Computed values

crystal	symmetry	case	method	remark	result	experiment
MgZrPd2	I4mm	-	MACE-MPA-0 (machine-learned potential)	-	E_f -0.67 eV per atom	-
Sr2UZnO6	Fm-3m	-	PBEsol+U	-	shear modulus (VRH average) 47.58 GPa; polycrystalline Young's modulus (Hill) 127.0 GPa; C11 200.7 GPa; C12 92.23 GPa; C44 43.61 GPa	-
rhombohedral TaPd	R-3m	-	HISS	-	calculated Eg 0.00 eV	-
tetragonal Fe7Co	I4/mmm	-	vdW-DF2	-	volume per atom 12.2 Å³/atom	-
orthorhombic ZrTaAu8	Cmmm	-	r2SCAN-L	doubtful: it includes the strain energy of another functional's geometry	E_f -0.12 eV per atom	-
trigonal BaLuP2O8	P-3m1	+2% isotropic strain within the (0001) plane	HSE03+SOC	-	volume per atom 16.2 Å³/atom	-
tetragonal Ba4AsTe2I	I4/mmm	lattice fixed to that of Ba4SbTe2I	evGW@r2SCAN	-	calculated smallest direct gap 2.131 eV	-
orthorhombic ordered Sn0.75Ge0.25O2	Pmmm	+1% isotropic strain within the (010) plane	LDA	-	mh* (harmonic average over directions) 1.675 m₀	-
MnN	I4/mmm	-	PBEsol	-	electronic density of states near the Fermi level (within about 0.4 eV) 0.543 states/eV per atom; largest local spin magnetic moment μ_spin 2.909 Bohr magnetons; MAE (positive for easy axis) 0.048 meV/atom; magnetocrystalline anisotropy constant K (K > 0 for an easy axis) 0.910 MJ/m³; orbital magnetic moment μL of the most magnetic species -0.004 Bohr magnetons	MnN (theta-MnN, tetragonally distorted NaCl type, I4/mmm): ordered moment = 3.3 μB (for Mn, 300 K, neutron powder diffraction)
rhombohedral HgCd3Zn4Te8	R3m	under +3.6% shear between [0001] and [1-100]	PBEsol	-	mh* (harmonic average over directions) 0.131 m₀; E(ε) − E(0) 2.061 meV/atom; shearing stress (τ) 0.589 GPa	-
cubic ordered Zr0.75Ti0.25O2	P-43m	under 5 GPa	evGW@r2SCAN	-	calculated Eg 6.23 eV	-
cubic Mo4CoRh	F-43m	lattice fixed to that of Cr4CoRh	SevenNet-l3i5 (machine-learned potential)	-	shear modulus (VRH average) 105.1 GPa; polycrystalline Young's modulus (Hill) 302.7 GPa; C11 981.8 GPa; C12 777.8 GPa; C44 107.2 GPa; Poisson's ratio (Hill) 0.440	-
rhombohedral Sc2Rh4ZnSn	R-3m	-	PBEsol	-	C33 302.2 GPa; C44 73.98 GPa; Poisson's ratio (Hill) 0.299; longitudinal wave velocity of the polycrystalline aggregate 5.535 km s⁻¹; speed of sound (shear waves, polycrystal) 2.963 km s⁻¹; Debye characteristic temperature from elastic data 397.1 K	-
tetragonal CaAuZn2Ga	I4mm	lattice fixed to that of SrAuZn2Ga	PET-OMat-S (machine-learned potential)	-	C44 15.39 GPa; Poisson's ratio (Hill) 0.358; longitudinal wave velocity of the polycrystalline aggregate 3.188 km s⁻¹; speed of sound (shear waves, polycrystal) 1.498 km s⁻¹; Debye characteristic temperature from elastic data 180.6 K	-
triclinic C6Al2Cl10N2S4	P-1	-1% [001] uniaxial strain	rVV10	-	volume per atom 21.6 Å³/atom	unstrained C6Al2Cl10N2S4 (P-1): volume = 22.63 Å³/atom (293 K, diffraction)
orthorhombic PtFeNi4	Pmmm	-	PBEsol	-	electronic density of states near the Fermi level (within about 0.2 eV) 0.993 states/eV per atom; spin polarisation near the Fermi level -57.21 %; largest local spin magnetic moment μ_spin 2.749 Bohr magnetons	-
cubic Ba2SrIrSe6	Fm-3m	-	BLYP	doubtful: it includes the strain energy of another functional's geometry	E_f -1.14 eV per atom	-
orthorhombic Ge2Si11C	Imm2	+2.4% isotropic strain within the (100) plane	r²SCAN	-	calculated Eg 0.00 eV	-
Ni2GeS4	Fd-3m	-1.5% biaxial strain in the (001) plane	r²SCAN	-	volume per atom 16.6 Å³/atom	-
CuGa2Te4	P-42m	-	HSE06	-	volume per atom 29.6 Å³/atom	-
Mg4ZnTe5	R-3m	-	PBEsol	-	electronic density of states near the Fermi level (within about 0.2 eV) 0.187 states/eV per atom	-
rhombohedral COS	R3m	under 8 GPa	DD-r2SCANH	-	calculated smallest direct gap 6.593 eV	-
Sn9Ge3Si8	C2	+2% uniaxial strain along [001]	BEEF-vdW	-	volume per atom 28.2 Å³/atom	-
rhombohedral Fe4CoAl2	R-3m	under 6 GPa	MACE-MPA-0 (machine-learned potential)	-	volume per atom 11.5 Å³/atom	-
tetragonal CsRbOsCl4Br2	I-4m2	-	PBEsol	-	magnetic moment per atom 0.22 Bohr magnetons per atom	-
AmS2	P21/m	-	LDA	not the ground state; doubtful: it includes the strain energy of another functional's geometry	E_f -1.67 eV per atom	-
MgHg3S2Se2	R3m	-	r²SCAN	-	lattice parameter a 4.253 Å; lattice constant c 41.33 Å; calculated density 6.527 g/cc; average distance from each atom to its closest neighbor 2.563 Å; minimum first-shell coordination distance d_min of Hg 2.573 Å; distance from Hg to its farthest first-shell neighbor 2.684 Å	-
tetragonal Cs2RbIrF6	I4/m	-	PET-OMat-S (machine-learned potential)	-	wavenumber of the lowest-lying optical phonon at the Brillouin zone centre (negative if imaginary) 34.47 cm⁻¹	-
monoclinic Mg2Ge2As3P	C2	-	r²SCAN	-	electron effective mass m* 0.13 m₀	-
orthorhombic GdFeGe2	Cmcm	-	r²SCAN	doubtful: it relaxed to a cell whose proportions differ from the given one's by over 8%	E_f -0.41 eV per atom	-
orthorhombic In3GaP2As2	Cmm2	-	PBEsol	-	relative energy E_rel (reference: Amm2 ordering) -7.029 meV/atom	-
cubic Nb6WSi	Pm-3	lattice fixed to that of V6WSi	r²SCAN	-	Poisson's ratio (Hill) 0.355; longitudinal wave velocity of the polycrystalline aggregate 7.441 km s⁻¹; speed of sound (shear waves, polycrystal) 3.525 km s⁻¹; Debye characteristic temperature from elastic data 496.4 K	-